DFT results

With r2SCAN, we obtain for monoclinic SrCa3Cu(001) (No. 11) a surface energy σ of 0.38 J/m². With r2SCAN, we obtain for monoclinic Ca2PtIrO6 (No. 14) a magnetic moment of 0.00 μB/atom. With r²SCAN+rVV10, we obtain for rhombohedral Sc3TiO6(10-11) (No. 148) (remark: may be polar) a surface energy σ of 1.70 J/m². With r²SCAN, against HSE06's band edges, we obtain for F_i in hexagonal ZnTiO3 a depth of the donor charge transition level from the CBM of 2.80 eV, an acceptor level above the VBM of 1.97 eV and a deepest defect transition level, from the nearer of the VBM and CBM of 1.97 eV. Calculations on monoclinic HfNb6Mo2(010) (No. 12) with r2SCAN (remark: on (010), next to Hf and Nb) yield a DFT-r2SCAN reaction barrier for H2O dissociation from the adsorbed molecular precursor of 0.17 eV and a r2SCAN transition-state energy for H2O dissociation of -0.71 eV. Calculations on InCrO3 (R3c) with r2SCAN yield a ρ of 6.50 g/cm3, a decomposition energy (negative if stable) of 50 meV per atom and a cohesive energy E_c of 4.97 eV per atom. With r2SCAN, we obtain for Sc10As3Se3 (P-62m) an incompressibility of 91 GPa. With r2SCAN, we obtain for orthorhombic Hf3Zr5N2 (No. 72) a G-modulus of 50 GPa and an elastic modulus (E) of 132 GPa. With r2SCAN, we obtain for monoclinic PbIn2S4 (No. 12) a formation energy from the elements of -0.72 eV per atom. Calculations on 1T-ZrS2 with r2SCAN yield a band gap temperature coefficient near 300 K at fixed lattice (r2SCAN phonons) of -0.132 meV/K. Calculations on Hg3ZnSe4 (I-42m) with r2SCAN yield a G-modulus of 17 GPa and an elastic modulus (E) of 45 GPa. Calculations on tetragonal Rb2HgSiSe4(211) (No. 121) with r2SCAN yield a surface energy σ of 0.28 J/m². Calculations on olivine Mg2GeO4 with a search for surface states (r²SCAN) yield a calculated intrusion of empty surface bands into the bulk gap of 0.07 eV, a calculated in-gap extent of occupied surface states above the bulk VBM of 0.09 eV and a calculated total extent of surface states into the band gap of 0.17 eV. With r2SCAN, we obtain for Ar_i in hexagonal Ni2Sn (No. 194) a volume change on inserting one Ar atom of 60.2 Å3 and a change in total cell magnetisation on addition of one argon atom of 0.00 μB. Calculations on monoclinic C4N5S3 (No. 14) with HSE06 yield a calculated band gap E_g of 0.58 eV. Calculations on Ba2GaSnN (P21/m) with r2SCAN yield a G-modulus of 24 GPa and an elastic modulus (E) of 60 GPa. With r2SCAN, we obtain for orthorhombic Sc5SbSe4(011) (No. 71) a work function of 2.58 eV. With r2SCAN, we obtain for ScHf3 (P63/mmc) a G-modulus of 61 GPa and an elastic modulus (E) of 150 GPa. Calculations on orthorhombic perovskite CaRuO3 with r2SCAN yield a largest local moment of 1.14 μB, a saturation magnetization of 0.41 T, a magnitude of the spin polarization at the Fermi level of 100 % and a magnetic energy difference ΔE = E_other − E_FM (lowest-energy other order) of 36 meV per magnetic atom. Calculations on orthorhombic Ti5B6 (No. 65) with r2SCAN yield an incompressibility of 226 GPa. With r2SCAN, we obtain for triclinic Ba2CoZr3F20 (No. 1) an incompressibility of 41 GPa. With r2SCAN, we obtain for tetragonal Ti3Re2Ag (No. 123) an incompressibility of 170 GPa. Calculations on Yb2Au3Sn2 (R-3m) with r²SCAN+rVV10 yield a volume per atom of 21.9 A^3/atom. Measurements on it find a volume of 21.99 Å³/atom (294 K, diffraction). With r2SCAN, we obtain for Ag6Mo10O33 (P-1) a formation energy from the elements of -1.74 eV per atom.